HSE06 run on TiMo4 (space group R-3m) (remark: without LO-TO splitting) finished: highest Γ-point phonon frequency = 293 cm-1
PBEsol run on monoclinic Sr2PbSnO6 (space group P21/c), at 12 GPa (remark: without LO-TO splitting) finished: highest Γ-point phonon frequency = 725 cm-1
PET-OMAD-S (machine-learned potential) run on TaPt2Cu (space group I4/mmm) (remark: without LO-TO splitting) finished: highest Γ-point phonon frequency = 176 cm-1
PET-OMat-S (machine-learned potential) run on orthorhombic AgCuSn (space group Amm2) (remark: without LO-TO splitting) finished: highest Γ-point phonon frequency = 166 cm-1
PBEsol run on monoclinic Li2SrI4 (space group C2/m), at the lattice parameters of Li2CaI4 (remark: without LO-TO splitting) finished: highest Γ-point phonon frequency = 336 cm-1
rev-vdW-DF2 run on TiNH (space group F-43m), on the lattice of ZrNH (remark: without LO-TO splitting) finished: highest Γ-point phonon frequency = 861 cm-1
PBEsol run on Sn3NO4F3 (space group R3) (remark: without LO-TO splitting) finished: highest Γ-point phonon frequency = 1327 cm-1
PBEsol run on monoclinic Zn6S2Te3Se (space group Cm) (remark: without LO-TO splitting) finished: highest Γ-point phonon frequency = 302 cm-1
MEAM (force field) run on trigonal NiCu2 (space group P-3m1), +2.25% uniaxial deformation along [11-20], cell otherwise fixed (remark: without LO-TO splitting) finished: highest Γ-point phonon frequency = 233 cm-1
HSE06 run on tetragonal TiNbAl6 (space group P4/mmm) (remark: without LO-TO splitting) finished: highest Γ-point phonon frequency = 361 cm-1
HSE06 run on monoclinic barium carbide (space group C2/m) (remark: without LO-TO splitting) finished: highest Γ-point phonon frequency = 1933 cm-1; vs experimental value: BaC2 (I4/mmm): highest zone-centre phonon = 1832 cm⁻¹ (powder)
r2SCAN run on trigonal WTiSi3C5 (space group P3m1), -0.8% [11-20] uniaxial strain (remark: without LO-TO splitting) finished: highest Γ-point phonon frequency = 832 cm-1
r2SCAN run on rhombohedral ordered Al0.8Ga0.2N (space group R-3m) (remark: without LO-TO splitting) finished: highest Γ-point phonon frequency = 858 cm-1
HSE06 run on tetragonal BaAg2SiSe4 (space group I-42m), under biaxial strain of +0.5% in the (001) plane (remark: without LO-TO splitting) finished: highest Γ-point phonon frequency = 416 cm-1
PET-OMAD-S+D3(BJ) (machine-learned potential) run on reidite (ZrSiO4) (space group I41/a), +1.6% biaxial strain in the (001) plane (remark: without LO-TO splitting) finished: highest Γ-point phonon frequency = 852 cm-1; vs experimental value: unstrained ZrSiO4 (I41/a): highest zone-centre phonon = 887 cm⁻¹ (298 K, Raman)
PET-MAD-S 1.6 (machine-learned potential) run on Sn2Cd3S2Te3 (space group R-3m) (remark: doubtful: the cell's symmetry or starting geometry may have kept it from a lower structure; without LO-TO splitting) finished: highest Γ-point phonon frequency = 193 cm-1